First-principles data

When LaTiO2Te (P4/mmm) is calculated with MACE-MPA-0 (machine-learned potential), the cell volume per atom is 19.0 Å³/atom.

When ReMoSSe3 (P3m1) is calculated with PBE+D3(BJ), the cell volume per atom is 18.9 Å³/atom.

We ran optB88-vdW on TaHfC$_2$ (R$\bar{3}$m) and found that its cell volume per atom is 11.7 Å³/atom.

When wurtzite BAs (P6$_3$mc) is calculated with PW91, the cell volume per atom is 13.9 Å³/atom. Experiment gives BAs (F-43m) a volume of 13.63 Å³/atom (diffraction).